Calculated properties

Task: estimate the GGA-PBE result for rutile MoO2 (P42/mnm).
Answer: net spin moment 0.67 Bohr magnetons per atom

Q: What does SCAN give for ordered MgGe$_{0.5}$Si$_{0.5}$O$_{3}$ (R3)?
A: The calculated E$_{g}$ is 5.38 eV.

Q: What does r²SCAN give for K$_{4}$CdP$_{2}$ (R$\bar{3}$m) (-1.6% uniaxial strain along [11-20])?
A: The atomic volume is 35.8 Å3/atom.

Task: estimate the GGA-PBEsol result for Mg4STe3 (P-4m2) (+1.5% biaxial strain in the (001) plane, other dimensions held).
Answer: calculated E$_{g}$ 2.03 eV

Task: estimate the r²SCAN result for CoAl$_{2}$ (I4/mmm).
Answer: lowest q = 0 optical phonon frequency ν$_{opt}$ (minus sign if imaginary) 241.6 cm-1

Task: estimate the GGA-PBE result for β-Ga2O3 (C2/m).
Answer: enthalpy of formation -1.84 eV/atom
Experiment gives it a formation enthalpy of -1089 kJ/mol (298.15 K).

Q: What does GGA-PBE give for Ti$_{2}$AlC MAX phase (at 9 GPa)?
A: The lattice parameter a is 3.010 Å, the unit cell dimension c is 13.46 Å, the theoretical density is 4.238 g/cc, the mean nearest-neighbour (NN) spacing is 2.265 Å, the shortest bond length from Al to its first coordination sphere is 2.818 Å and the longest center-to-vertex distance in the Al coordination polyhedron is 3.010 Å.
In the lab, Ti2AlC (P63/mmc) at ambient pressure shows a = 3.058, c = 13.649 Å (polycrystal) and a density of 4 g/cm³ (polycrystal, 298 K).

Q: What does HSE03 give for TiO$_{2}$ (P3$_{2}$21)?
A: The calculated E$_{g}$ is 4.62 eV.
As measured, TiO2 (phase not stated) has a band gap of 3.0 eV (298 K).

Task: estimate the revPBE result for MnFeCoAl (F$\bar{4}$3m).
Answer: net spin moment 0.75 Bohr magnetons per atom
In the lab, it shows a saturation moment per atom of 0.775 μB (5 K, SQUID magnetometry).

Task: estimate the GGA-PBEsol result for Ba$_{3}$Al$_{2}$Si$_{2}$ (Immm) (+1% biaxial strain in the (010) plane).
Answer: atomic volume 30.6 Å3/atom
Experimentally, unstrained Ba3Al2Si2 (Immm) has a volume of 29.86 Å³/atom (diffraction).

Q: What does r2SCAN+rVV10 give for Al$_{2}$PBr (P4/mmm)?
A: The electronic DOS in a window of about ±0.2 eV centered on the Fermi energy is 0.340 states/eV per atom and the Fermi velocity averaged over the Fermi surface is 9.793 10⁵ m/s.

Task: estimate the PW91 result for ordered Mg$_{0.5}$Cd$_{0.25}$Zn$_{0.25}$Se (P4/mmm).
Answer: calculated E$_{g}$ 0.00 eV

Task: estimate the GGA-PBE result for Dy$_{2}$Co$_{3}$NiGe$_{4}$ (P$\bar{4}$m2).
Answer: lattice parameter a 3.976 Å and unit cell dimension c 10.07 Å

Q: What does GGA-PBE give for ordered In$_{0.5}$Al$_{0.5}$P$_{0.25}$Sb$_{0.25}$As$_{0.5}$ (C2)?
A: The average distance from the Al site to its 4 nearest neighbors is 2.516 Å.

Q: What does PBE+D3(BJ) give for ordered VS$_{0.5}$Se$_{1.5}$ (P$\bar{3}$m1)?
A: The theoretical density is 5.537 g/cc, the mean nearest-neighbour (NN) spacing is 2.431 Å, the lattice parameter a is 3.251 Å, the unit cell dimension c is 24.30 Å and the average distance from the V site to its 6 nearest neighbors is 2.444 Å.

Task: estimate the AM05 result for MgNiO$_{2}$ (P3m1) (remark: doubtful: it includes the strain energy of another functional's geometry).
Answer: enthalpy of formation -1.59 eV/atom

Q: What does GGA-PBEsol give for TiTa$_{2}$W$_{2}$Cr (C2/m) (+1.2% uniaxial strain along [100])?
A: The calculated E$_{g}$ is 0.00 eV.

Q: What does vdW-DF-cx give for ordered CdI$_{1.5}$Cl$_{0.5}$ (R$\bar{3}$m) (remark: without LO-TO splitting)?
A: The highest Γ-point phonon frequency is 181 cm-1.

Q: What does GGA-PBEsol give for Li$_{2}$BiNbO$_{6}$ (R3) (-1.5% biaxial strain in the (0001) plane, other dimensions held) (remark: doubtful)?
A: The hole conductivity effective mass (directional harmonic mean) is 2.167 m_0.

Q: What does GGA-PBE give for ordered In$_{0.4}$Ga$_{0.6}$P$_{0.6}$As$_{0.4}$ (Cm)?
A: The calculated E$_{g}$ is 0.46 eV.

Task: estimate the GFN1-xTB (tight binding) result for Ti$_{3}$SiO$_{8}$ (C2/m).
Answer: atomic volume 8.9 Å3/atom

Task: estimate the PET-OMat-S (machine-learned potential) result for Au$_{3}$In$_{2}$Sn (C2/m) (remark: without LO-TO splitting).
Answer: highest Γ-point phonon frequency 147 cm-1

Q: What does BLYP give for a 2D sheet of PbPTe$_{3}$?
A: The electron affinity (EA) is 4.16 eV.

Q: What does GGA-PBEsol give for a 2D sheet of ordered FeS$_{0.5}$Te$_{0.5}$ (+4.8% uniaxial strain in its plane, at right angles to a shortest lattice vector) (remark: doubtful)?
A: The lattice parameter a is 3.609 Å, the b is 7.483 Å, the mean nearest-neighbour (NN) spacing is 2.207 Å, the thickness between the outermost atoms is 3.196 Å, the shortest bond length from S to its first coordination sphere is 2.125 Å and the longest center-to-vertex distance in the S coordination polyhedron is 2.148 Å.

Q: What does rVV10 give for hexagonal MoTe$_{2}$ (+1.2% uniaxial strain along [1-100])?
A: The avg. transverse strain ε$_{T}$ is -0.281 %.

Q: What does MACE-MPA-0 (machine-learned potential) give for MgCd2CoO4 (Cm) (-1.5% uniaxial strain along [001])?
A: The energy difference ΔE with respect to the unstrained lattice is 0.953 meV per atom and the uniaxial stress (tension positive) is -1.353 GPa.

Q: What does GLLB-SC give for ordered Sr$_{0.5}$Ca$_{0.5}$Hf$_{0.5}$Zr$_{0.5}$O$_{3}$ (F$\bar{4}$3m) (at 12 GPa) (remark: doubtful)?
A: The hole conductivity effective mass (directional harmonic mean) is 1.056 m_0.

Q: What does rev-vdW-DF2 give for ordered Ge$_{0.5}$SiSn$_{0.5}$C (P3m1)?
A: The lattice parameter a is 3.096 Å, the unit cell dimension c is 11.09 Å, the theoretical density is 4.896 g/cc and the mean nearest-neighbour (NN) spacing is 2.053 Å.

Task: estimate the PBE+D3(BJ) result for SnReS$_{4}$ (P$\bar{6}$m2).
Answer: atomic volume 19.6 Å3/atom

Q: What does vdW-DF-C09 give for ordered Sn$_{0.5}$Ge$_{0.5}$N (Ima2)?
A: The atomic volume is 14.2 Å3/atom.

Q: What does EAM (force field) give for TiPt3Al2 (P-3m1) (remark: without LO-TO splitting)?
A: The highest Γ-point phonon frequency is 231 cm-1.

Task: estimate the GFN1-xTB (tight binding) result for HfSi$_{5}$N$_{8}$ (Pm).
Answer: transverse elastic wave velocity in the polycrystal 3.584 km/s and Debye temperature from elastic constants 523.5 K